Simulation summary

1. LuFeAl2O6 (space group R32): SevenNet-0 (machine-learned potential) (remark: not the ground state; without LO-TO splitting) top optical phonon 736 cm-1
2. LiBeAs (space group P4/nmm), -2% uniaxial deformation along [100]: DFT-LDA (remark: without LO-TO splitting) top optical phonon 580 cm-1
3. TaNbSe8 (space group P422): DFT (PBEsol) (remark: without LO-TO splitting) top optical phonon 264 cm-1
4. In<sub>3</sub>AsSb<sub>2</sub> (space group Imm2): DFT (PBE) (remark: without LO-TO splitting) top optical phonon 199 cm-1
5. zincblende SiGe (space group F-43m), +1.6% biaxial strain parallel to (001), zero out-of-plane strain: DFT (PBEsol) (remark: without LO-TO splitting) top optical phonon 393 cm-1; vs lab value: Si0.5Ge0.5 (diamond-type random alloy, Fd-3m): highest zone-centre phonon = 490 cm⁻¹ (film, 300 K, Raman scattering)
6. MgZn<sub>3</sub>O<sub>4</sub> (space group I-42m), +3% biaxial strain parallel to (100), zero out-of-plane strain: rigid-ion Morse (force field) (remark: without LO-TO splitting) top optical phonon 568 cm-1
7. CaH<sub>12</sub>O<sub>6</sub>Br<sub>2</sub> (space group P321), [0001] axis strained by +1%, remaining dimensions unchanged: DFT (PBEsol) (remark: without LO-TO splitting) top optical phonon 3514 cm-1
8. zincblende silicon carbide, pressure: 2 GPa: PBEsol+D3(BJ) (remark: without LO-TO splitting) top optical phonon 812 cm-1; vs lab value: SiC (3C (zinc blende), F-43m) at ambient pressure: highest zone-centre phonon = 797.5 cm⁻¹ (292 K, FTIR reflectance)